Computed values

CrAlO₂Cl₂ (Pmm2, #25), N_O (site 2 of 2), N doping level: 25%
functional: PBE0
remark: doubtful
calculated max. energy gap near E_F: 2.212 eV

AuAgZn₂ (Fm3̄m, #225)
functional: GGA-PBEsol
average DOS within approximately ±0.4 eV of the Fermi level: 0.253 states/eV per atom

ordered Mg₀.₇₅Zn₀.₂₅O(110) surface (P4/mmm, #123), t_film = 4.2 Å
functional: GGA-PBEsol
E_surf: 0.94 J/m²

Ba₃NBi (Pm3̄m, #221)
functional: GGA-PBEsol
a: 5.513 Å
density: 6.291 g cm⁻³
mean distance to the closest neighbouring atom: 2.985 Å
mean nearest-neighbour (NN) distance of barium for a coordination number of 2: 2.757 Å

Na2CrO4 (Cmcm)
functional: GGA-PBEsol
V/N: 13.7 A^3/atom
measured: volume 13.84 Å³/atom (diffraction)

ordered GeS₀.₅Se₀.₅, neutral Se_Ge (next to 1 S and 2 Se) in a sheet, pure-element reservoirs, 32-atom supercell
functional: revPBE
remark: doubtful: it includes the strain energy of another functional's geometry
energy of formation: 1.67 eV

LiTi₂O₄(010) surface (Imm2, #44), t_film = 6.0 Å
functional: r²SCAN+D3(BJ)
remark: doubtful
average DOS within approximately ±0.2 eV of the Fermi level: 0.165 states/eV per atom

NiRu₃Al₄ (Im3̄m, #229)
functional: r²SCAN
V/N: 12.9 A^3/atom